DFT results

| crystal | symmetry | system | functional | remark | result | measured |
|---|---|---|---|---|---|---|
| TiWMoAl | F-43m | - | PET-OMat-S (machine-learned potential) | - | formation energy -0.13 eV per atom | - |
| Ba3V2O7 | I4/mmm | on the lattice of Ba3Zr2O7 | HSE06 hybrid DFT | - | highest spin moment of any atom 0.800 μB | - |
| beta-copper(I) tetraiodomercurate(II) | - | +2.4% uniaxial strain along [110] | GLLB-SC | - | CBM effective mass 0.29 m₀ | - |
| BaNi8Sn2Zr | Cmmm | - | DFT (PBEsol) | - | density of states N(E) averaged over approximately EF ± 0.4 eV 0.949 states/eV per atom | - |
| Ge3S2Se2Sn | Pm | - | WC | - | computed electronic band gap 0.84 eV | - |
| antiperovskite BPbSc3 | - | at 6 GPa | B3PW91 | - | computed electronic band gap 0.00 eV | - |
| C3Ge2 | R3m | - | GFN1-xTB (tight binding) | - | density of states N(E) averaged over approximately EF ± 0.2 eV 0.138 states/eV per atom | - |
| CaF2-type cobalt disilicide | - | - | DFT (PBEsol) | - | a-axis lattice constant 5.313 Å; mass density 5.098 g/cm3; average nearest-neighbor distance 2.301 Å | a = 5.364 Å (cubic), density = 4.9 g/cm³ (300 K) |
| chalcopyrite-type zinc tin phosphide | - | +1.6% biaxial strain in the (100) plane | DFT (PBEsol) | - | cell volume per atom 22.6 Å³/atom | - |
| Ge3Si7 | R3m | - | Tersoff (force field) | - | shear modulus (VRH average) 54.29 GPa; polycrystalline Young's modulus (Hill) 135.8 GPa; single-crystal elastic constant C11 172.7 GPa; single-crystal elastic constant C12 55.53 GPa; single-crystal elastic constant C13 44.82 GPa; single-crystal elastic constant C33 180.8 GPa | - |
| SrAg2ZrTe4 | Cmm2 | - | DFT (PBE) | - | formation energy -0.73 eV per atom | - |
| lithium orthoantimonate | I4/mmm | +2.4% biaxial strain in the (001) plane | r2SCAN meta-GGA | - | computed electronic band gap 2.39 eV | - |
| MnFeCo2Ni4 | P-4m2 | - | PET-OMat-S (machine-learned potential) | - | cell volume per atom 11.1 Å³/atom | - |
| bismuth nickelate | R3c | no spin | r2SCAN0 | - | computed electronic band gap 0.00 eV | BiNiO3 (triclinic distorted perovskite, P-1): band gap = 1.1 eV (powder, soft X-ray emission and absorption) |
| InLuN2 | P3m1 | - | PET-OMAD-S (machine-learned potential) | - | formation energy -0.72 eV per atom | - |
| germanium telluride | - | freestanding sheet | r2SCAN meta-GGA | - | ionization potential 4.05 eV | - |
| Ge3Si3V10 | P-62m | - | SevenNet-0 (machine-learned potential) | - | formation energy -0.43 eV per atom | - |
| BaLiP | P-62m | - | PBE+D3(BJ) | - | computed lowest direct bandgap 0.718 eV | - |
| Co2Pd | P-3m1 | - | DFT-LDA | - | a-axis lattice constant 2.564 Å; c lattice constant 6.142 Å; mass density 10.65 g/cm3; average nearest-neighbor distance 2.431 Å; minimum first-shell coordination distance d_min of Pd 2.564 Å; longest Pd bond length in the first coordination shell 2.609 Å | - |
| Bi2Cs | Fd-3m | - | PET-OMAD-S (machine-learned potential) | - | cell volume per atom 37.1 Å³/atom | - |
| AlGa2NP2 | P3m1 | - | DFT (PBEsol) | - | mass density 3.932 g/cm3; average nearest-neighbor distance 2.134 Å; a-axis lattice constant 3.642 Å; c lattice constant 8.912 Å; mean bond length between the N site and its 4 nearest neighbours 2.099 Å | - |
| AgAl3Li2O6 | C2/m | -2.4% biaxial strain in the (001) plane, other dimensions held | PBE+D3(BJ) | - | CBM effective mass 0.48 m₀ | - |
| tetragonal strontium carbide | I4/mmm | -3% uniaxial strain along [110] | DFT (PBEsol) | without LO-TO splitting | highest-frequency Γ mode without LO–TO splitting 1838 cm⁻¹ | unstrained SrC2 (I4/mmm): highest zone-centre phonon = 1847 cm⁻¹ (powder, Raman) |
| B8OsRu3 | Amm2 | - | r2SCAN meta-GGA | - | density of states N(E) averaged over approximately EF ± 0.4 eV 0.215 states/eV per atom | - |